Computed values

With r2SCAN+rVV10, we obtain for a sheet of PbBr2 (space group P63mc) (3 layers) a theoretical lowest direct band-gap energy E_dir of 3.027 eV. Experimentally, bulk PbBr2 (Pnma) has an optical gap of 3.97 eV (8 K, polarized reflectance). Calculations on cubic SnSe2 (space group Fd-3m) with SCAN yield a theoretical lowest direct band-gap energy E_dir of 0.701 eV. In the lab, SnSe2 (CdI2 type (C6), P-3m1) shows a smallest direct gap of 1.62 eV (direct transition, optical absorption). Calculations on a (110) slab of ordered K0.5Na0.5H (parent-cubic {100} orientation, with a thickness of about 10 Å) with LDA yield a theoretical lowest direct band-gap energy E_dir of 2.740 eV. Calculations on a two-dimensional (2D) nanosheet of rhombohedral Sb2SSeTe (space group R3m) (2-layer stack) with r2SCAN+D4 yield a theoretical lowest direct band-gap energy E_dir of 0.818 eV. With HSE06+D3(BJ), we obtain for hexagonal BaAgAs(11-20) (space group P6_3/mmc) (9.1 Å thin film) a theoretical lowest direct band-gap energy E_dir of 0.973 eV. Calculations on a two-dimensional (2D) nanosheet of monoclinic ordered InSe0.75S0.25 (space group C2/m) (2-layer stack) with HSE06@PBE yield a theoretical lowest direct band-gap energy E_dir of 1.875 eV. Calculations on hexagonal BN (space group P-6m2) with HSE06@PBE yield a theoretical lowest direct band-gap energy E_dir of 5.804 eV. In experiments on BN (hexagonal (layered), P63/mmc), the smallest direct gap is 6.42 eV (film, 300 K, photocurrent excitation spectroscopy). Calculations on alpha-cristobalite SiO2(001) (10.7 Å thin film) with HSE06 yield a theoretical lowest direct band-gap energy E_dir of 5.401 eV. Experiment gives bulk SiO2 (P42/mnm) an optical gap of 8.75 eV (single crystal, 290 K, optical absorption threshold). With HSE06@PBE, we obtain for monoclinic Ga4Te2SeS (space group Cm) a theoretical lowest direct band-gap energy E_dir of 1.050 eV. Calculations on a (110) slab of ordered Ga0.5Al0.5N (parent-cubic {100} orientation, with a thickness of about 8 Å) with WC yield a theoretical lowest direct band-gap energy E_dir of 1.738 eV. With PBE, we obtain for monoclinic AgAlSeTe(010) (space group Cc) (4.4 Å thin film) a theoretical lowest direct band-gap energy E_dir of 2.670 eV. With LDA, we obtain for WSeTe (space group P63mc) a theoretical lowest direct band-gap energy E_dir of 1.184 eV. Calculations on tetragonal HfSnO4(101) (space group I4_1/amd) (9.7 Å thin film) with PBE0@PBE yield a theoretical lowest direct band-gap energy E_dir of 4.370 eV. With HSE06@PBE, we obtain for zinc-blende CdTe(110) (9.1 Å thin film) a theoretical lowest direct band-gap energy E_dir of 2.216 eV. In the lab, bulk CdTe (F-43m) shows a band gap of 1.47 eV (direct). Calculations on brookite TiO2(010) (9.3 Å thin film) with PBEsol yield a theoretical lowest direct band-gap energy E_dir of 2.575 eV. Experiment gives bulk TiO2 (brookite, Pbca) a band gap of 3.2 eV (direct). With HSE06@PBE, we obtain for orthorhombic ZrSe2(100) (space group Pca2_1) (13.3 Å thin film) a theoretical lowest direct band-gap energy E_dir of 1.881 eV. In experiments on bulk ZrSe2 (P-3m1), the smallest direct gap is 1.61 eV. With HSE06@PBE, we obtain for monoclinic ZnSnAsP (space group Cc) a theoretical lowest direct band-gap energy E_dir of 1.022 eV. Calculations on a two-dimensional (2D) nanosheet of rhombohedral BiSbSeTe2 (space group R3m) (3-layer stack) with HSE06@PBE yield a theoretical lowest direct band-gap energy E_dir of 0.511 eV. With LDA, we obtain for monoclinic Al2InGaTeSe3 (space group Cm) a theoretical lowest direct band-gap energy E_dir of 0.966 eV. Calculations on cubic SnS2(001) (space group Fd-3m) (7.8 Å thin film) with HSE06 yield a theoretical lowest direct band-gap energy E_dir of 1.937 eV. Experiment gives bulk SnS2 (CdI2 type, P-3m1) a smallest direct gap of 2.88 eV (single crystal, forbidden direct transitions, optical absorption). Calculations on cubic CsKSnCl6(110) (space group F-43m) (3.7 Å thin film) with PBE0@PBE yield a theoretical lowest direct band-gap energy E_dir of 5.150 eV. Calculations on tetragonal ZrO2(100) (5.4 Å thin film) with revTPSS yield a theoretical lowest direct band-gap energy E_dir of 2.711 eV. Experimentally, ZrO2 (tetragonal, P42/nmc) has a smallest direct gap of 5.87 eV (film, nanostructure, 5 nm layers in Al2O3 nanolaminate, Al2O3 absorption subtracted, optical transmission and reflection). Calculations on the (010) surface of In3Al2GaP3As3 (space group Cm) (6.1 Å film) with PBE0@PBE yield a theoretical lowest direct band-gap energy E_dir of 1.964 eV. With PBEsol, we obtain for wurtzite InSb(11-20) (space group P6_3mc) (4.6 Å thin film) a theoretical lowest direct band-gap energy E_dir of 1.315 eV. Measurements on bulk InSb (zinc blende, F-43m) find a band gap of 0.23 eV (literature experimental data extrapolated to 0 K). With HSE06@PBE, we obtain for monoclinic Cd2P3Cl (space group C2/c) a theoretical lowest direct band-gap energy E_dir of 2.235 eV. Calculations on orthorhombic BaSiN2(001) (space group Cmce) (11.3 Å thin film) with HSE06@PBE yield a theoretical lowest direct band-gap energy E_dir of 3.187 eV. Experimentally, bulk BaSiN2 (Cmce) has a band gap of 4.1 eV (powder, diffuse reflectance). With r2SCAN, we obtain for anhydrite (CaSO4) a theoretical lowest direct band-gap energy E_dir of 7.424 eV. With LDA, we obtain for alpha-Ga2O3 (space group R-3c) a theoretical lowest direct band-gap energy E_dir of 2.860 eV. In the lab, it shows a smallest direct gap of 5.3 eV (α (corundum)). With HSE06@PBE, we obtain for a sheet of CdCl2 (space group R-3m) (3 layers) a theoretical lowest direct band-gap energy E_dir of 4.941 eV. When bulk CdCl2 (R-3m) is measured, the band gap is 6.4 eV (single crystal, near-normal-incidence reflectance). With PBEsol, we obtain for orthorhombic InAl2P2As(100) (space group Imm2) (4.0 Å thin film) a theoretical lowest direct band-gap energy E_dir of 1.959 eV. With PBE, we obtain for tetragonal ordered Cs0.5K0.5F(110) (space group P4/mmm) (5.8 Å thin film) a theoretical lowest direct band-gap energy E_dir of 4.342 eV. Calculations on the (11-20) surface of InGaS3 (space group R3c) (9.5 Å film) with PBEsol yield a theoretical lowest direct band-gap energy E_dir of 1.093 eV. In the lab, bulk InGaS3 (P61) shows a band gap of 2.73 eV (imaging spectroscopic ellipsometry).